Simulation summary

1. Sc<sub>4</sub>AlBN<sub>6</sub> (space group P3m1): PET-MAD-S 1.6 (machine-learned potential) V/N 12.5 A^3/atom
2. B20 FeSi, (001)-plane biaxial strain: +0.8%: DFT (r2SCAN) (remark: without LO-TO splitting) highest optical phonon frequency at Γ 483 cm⁻¹; vs expt.: unstrained FeSi (cubic, P213): highest zone-centre phonon 466 cm⁻¹ (single crystal, 20 K, infrared reflectivity with Kramers-Kronig analysis)
3. MnCoPdNi (space group Pmm2), (010)-plane biaxial strain: +2%: DFT (PBE) magnetic moment 1.62 μ_B/atom
4. LiF (space group Fm-3m): DFT (LDA) V/N 7.7 A^3/atom; vs expt.: volume 8.17 Å³/atom (diffraction)
5. KCo<sub>3</sub>F<sub>10</sub> (space group Pma2): DFT (r2SCAN) magnetic moment 0.00 μ_B/atom
6. MgCdPb<sub>2</sub>O<sub>4</sub> (space group Pm): DFT (PBEsol) (remark: doubtful: it includes the strain energy of another functional's geometry) formation enthalpy -1.37 eV per atom
7. Ba<sub>2</sub>TiO<sub>4</sub> (space group I4/mmm): DFT (PBE) (remark: without LO-TO splitting) highest optical phonon frequency at Γ 491 cm⁻¹
8. PtFe (space group I4<sub>1</sub>/amd): DFT (LDA) N(E) within ~0.2 eV of E<sub>F</sub> 0.916 states/eV per atom, avg. Fermi velocity v<sub>F</sub> 2.992 10⁵ m/s, spin polarization P close to the Fermi level -53.20 %, largest on-site spin moment 2.830 Bohr magnetons; vs expt.: PtFe (chemically ordered): ordered moment 2.8 μB (for Fe, neutron diffraction)
9. altaite (PbTe), uniaxial [001] strain of -1.2%: PBE0@PBE computed band gap 1.53 eV; vs expt.: unstrained PbTe (rock salt, Fm-3m): band gap 0.31 eV (300 K)
10. La<sub>4</sub>MgOS<sub>6</sub> (space group P6<sub>3</sub>mc), uniaxial [0001] strain of +1%: DFT (PBE) strain averaged over the two transverse directions -0.249 %
11. ZrMoS4 (space group P-6m2), -2.4% biaxial strain in the (0001) plane: GFN1-xTB (tight binding) (remark: doubtful: it relaxed to a cell whose proportions differ from the given one's by over 8%; without LO-TO splitting) highest optical phonon frequency at Γ 383 cm⁻¹
12. TaNb2N3 (space group P-3m1), at 10 GPa: DFT (r2SCAN) V/N 10.4 A^3/atom
13. SnBiSbS<sub>4</sub> (space group I-4m2): PET-MAD-S 1.6 (machine-learned potential) formation enthalpy -0.28 eV per atom
14. Sn2GeSi5 (space group Pmm2): DFT (PBE) (remark: doubtful: the gap is so narrow that the bands may be crossed or inverted) computed band gap 0.10 eV
15. TaW<sub>3</sub>S<sub>6</sub>Te<sub>2</sub> (space group P-6m2): PBE+D3(BJ) N(E) within ~0.4 eV of E<sub>F</sub> 0.211 states/eV per atom
16. Ga<sub>3</sub>NPAs (space group P3m1): DFT (PBEsol) V/N 17.9 A^3/atom
17. ScPb2TaO6 (space group Pmm2), Pmm2 order with 67% unlike pairs: DFT (PBEsol) density 8.996 g/cm³, average nearest-neighbor distance ⟨d<sub>NN</sub>⟩ 2.080 Å, cell parameter a 4.032 Å, b lattice parameter 5.769 Å, unit-cell parameter c 5.844 Å
18. NaSbSSe (space group R3m): revPBE+D3(BJ) (remark: doubtful: it includes the strain energy of another functional's geometry) formation enthalpy -0.75 eV per atom
19. SbNbP2Cl2 (space group P-6m2, no. 187): PBE+D3(BJ) cell parameter a 3.701 Å, unit-cell parameter c 11.98 Å, density 4.060 g/cm³, average nearest-neighbor distance ⟨d<sub>NN</sub>⟩ 2.652 Å, smallest first-neighbour distance of chlorine 2.909 Å, longest Cl–X distance (X = first-shell neighbor) 2.909 Å
20. Mg<sub>2</sub>TlAlCl<sub>8</sub> (space group Cmmm), 1 GPa: HSE06@PBE computed E<sub>g</sub> (direct) 3.685 eV
21. Pb<sub>2</sub>ZrTiO<sub>6</sub> (space group Pmm2), uniaxial [010] strain of -4.5%: DFT (PBEsol) longest Zr–X distance (X = first-shell neighbor) 2.543 Å, strain averaged over the two transverse directions 2.617 %
22. ordered Na<sub>0.8</sub>Li<sub>0.2</sub>F (space group I4/mmm), (001) plane strained biaxially by +2%, remaining dimensions unchanged: DFT (PBE) computed E<sub>g</sub> (direct) 5.879 eV
23. GaAlO<sub>3</sub> (space group Cm), (001) plane strained biaxially by +2%, remaining dimensions unchanged: PBE+D3(BJ) (remark: doubtful) harmonic mean of the directional hole effective masses 4.568 m_0
24. AlInO<sub>3</sub> (space group R3c), uniaxial [11-20] strain of -3%: HSE06@PBE computed band gap 4.31 eV
25. wurtzite GaSb (space group P6<sub>3</sub>mc), uniaxial [11-20] strain of -1%: DFT (PBEsol) (remark: without LO-TO splitting) highest optical phonon frequency at Γ 223 cm⁻¹; vs expt.: GaSb (F-43m): highest zone-centre phonon 226 cm⁻¹ (by Raman scattering, on a bulk sample)
26. wurtzite ZnO (space group P6<sub>3</sub>mc), uniaxial [11-20] strain of -1.5%: DFT (PBEsol) V/N 11.7 A^3/atom; vs expt.: unstrained ZnO (P63mc): volume 11.90 Å³/atom (298 K, diffraction)
27. Rb<sub>2</sub>SiF<sub>6</sub> (space group Fm-3m), uniaxial [111] strain of -1%: DFT (PBEsol) lowest optical phonon frequency at Γ (imaginary shown as negative) 66.25 cm⁻¹, average high-frequency dielectric constant 1.953, zero-frequency electronic refractive index (directional average) 1.397, linear birefringence (e-ray index minus o-ray index) 0.000; vs expt.: unstrained Rb2SiF6 (Fm-3m): refractive index 1.3534 (at 589 nm)
28. CaTe<sub>3</sub> (space group P4/mmm): DFT (LDA) (remark: doubtful) N(E) within ~0.2 eV of E<sub>F</sub> 0.284 states/eV per atom
29. HfTaNb<sub>2</sub>N<sub>4</sub> (space group P2/m), 2.5 GPa: DFT (r2SCAN) N(E) within ~0.2 eV of E<sub>F</sub> 0.378 states/eV per atom
30. Bi4Se3Te3, sheet: DFT (r2SCAN) (remark: doubtful) VBM depth below vacuum 5.65 eV
31. Sc3AlN4 (space group R-3m): DFT (PBEsol) computed band gap 0.15 eV
32. GdN (space group Fm-3m): PBEsol+D3 largest on-site spin moment 7.138 Bohr magnetons; vs expt.: GdN (Fm-3m): ordered moment 7 μB (film, 79.4 nm, for Gd, SQUID saturation magnetisation)